Computed values

With PBE, we obtain for Ag3 Cd1 in Pnnm, No. 58 (-1% biaxial strain in the (100) plane) a theoretical band gap of 0.0 eV.
Calculations on AlBN2 in P-6m2 (at 4 GPa) with GW (G0W0 from PBEsol) yield a theoretical band gap of 3.3 eV.
Calculations on Nb1 S4 W1 in Cm, No. 8 (-2.4% biaxial strain in the (100) plane) with optB88-vdW yield a theoretical band gap of 0.0 eV.
With HSE06@PBE, we obtain for zinc-blende ZnSe in F-43m, No. 216 (-4.5% biaxial strain in the (001) plane, other dimensions held) a theoretical band gap of 2.5 eV. Measurements on unstrained ZnSe (F-43m) find a band gap of 2.69 eV.
Calculations on Cu2O in Pn-3m (+2.25% shear strain between [001] and [110]) with HSE06 yield a theoretical band gap of 1.9 eV. In the lab, unstrained Cu2O (cubic, Pn-3m) shows a band gap of 2.17 eV (298 K).
Calculations on h-BN in P6<sub>3</sub>/mmc, No. 194 (-2.4% uniaxial strain along [1-100]) with rev-vdW-DF2 (remark: doubtful: the cells may differ in a second way, such as a distortion that only some of them made, so their differences needn't come from the stated change) yield a theoretical band gap of 3.5 eV. As measured, unstrained BN (hexagonal, P63/mmc) has a band gap of 6.4 eV (approximate).
Calculations on Cd1 Mn3 Se4 in P3m1, No. 156 (+2.4% biaxial strain in the (0001) plane, other dimensions held) with PBE0 yield a theoretical band gap of 2.2 eV.
With GW (G0W0 from PBE), we obtain for Al1 Ga2 N3 in P-3m1, No. 164 a theoretical band gap of 2.4 eV. When Al1 Ga2 N3 (alloy, P63mc) is measured, the band gap is 4.09 eV (film, photoluminescence peak).
With rev-vdW-DF2, we obtain for Sn1 Te4 Ti1 in P-3m1, No. 164 (at 4.5 GPa) a theoretical band gap of 0.0 eV.
With HSE06@PBE, we obtain for LiNbO3 in P4/mbm a theoretical band gap of 3.7 eV. As measured, LiNbO3 (R3c) has an optical gap of 3.68 eV (direct, stoichiometric composition).
With PBE, we obtain for Bi1 Na1 O6 Pb2 in P4mm, No. 99 a theoretical band gap of 0.3 eV.
With HSE06, we obtain for 3C-SiC in F-43m a theoretical band gap of 2.3 eV. Measurements on it find a band gap of 2.39 eV (cubic, 300 K).
With PBE, we obtain for PdCrO2 in R-3m (+3.6% shear strain between [0001] and [1-100]) (remark: not the ground state) a theoretical band gap of 0.0 eV. As measured, unstrained PdCrO2 (delafossite, paramagnetic, R-3m) has a band gap of 0 eV (metallic, no gap).
With HSE06@PBE, we obtain for perovskite MgGeO<sub>3</sub> in Pnma, No. 62 (+3% uniaxial strain along [001], other dimensions held) a theoretical band gap of 4.3 eV. Experiment gives unstrained MgGeO3 (Pbca) an optical gap of 5.68 eV (polycrystal, 295 K, diffuse reflectance).
With GLLB-SC, we obtain for C1 Li1 in I4<sub>1</sub>/acd, No. 142 a theoretical band gap of 5.7 eV.
Calculations on Ga1 In3 Se2 Te2 in P3m1, No. 156 (-3% uniaxial strain along [1-100]) with PBE+D3(BJ) yield a theoretical band gap of 0.3 eV.
With PW91, we obtain for Cl3 Cu1 Li2 in P-3m1, No. 164 a theoretical band gap of 2.2 eV.
Calculations on 3R-MoSSe in R3m, No. 160 with PBE+D3(BJ) yield a theoretical band gap of 0.7 eV. Experiment gives MoSSe (P3m1) an optical gap of 1.78 eV (film, 1 layer, 0 K, photoluminescence of the neutral exciton).
Calculations on CuPt-type GaSb<sub>0.5</sub>As<sub>0.5</sub> with PBE+D2 yield a theoretical band gap of 0.0 eV. As measured, GaSb0.5As0.5 (alloy, F-43m) has a band gap of 0.81 eV.
Calculations on tetradymite-type Sb2SeTe2 in R-3m (+1.6% biaxial strain in the (0001) plane, other dimensions held) with PBE yield a theoretical band gap of 0.0 eV. Measurements on unstrained Sb2SeTe2 (R-3m) find a band gap of 0.34 eV (296 K, optical transmission).
Calculations on Cr1 Nb3 S6 in P6<sub>3</sub>22, No. 182 (no spin) with LDA yield a theoretical band gap of 0.0 eV.
Calculations on Ca2 O6 Sn1 Ti1 in P4mm, No. 99 (on the lattice of Pb2TiSnO6) with HSE06 yield a theoretical band gap of 3.5 eV.
With LDA, we obtain for F3 Mg1 Na1 in Pm-3m, No. 221 a theoretical band gap of 6.0 eV.
Calculations on ZnGeSi2N4 in I-4 with LDA yield a theoretical band gap of 0.0 eV.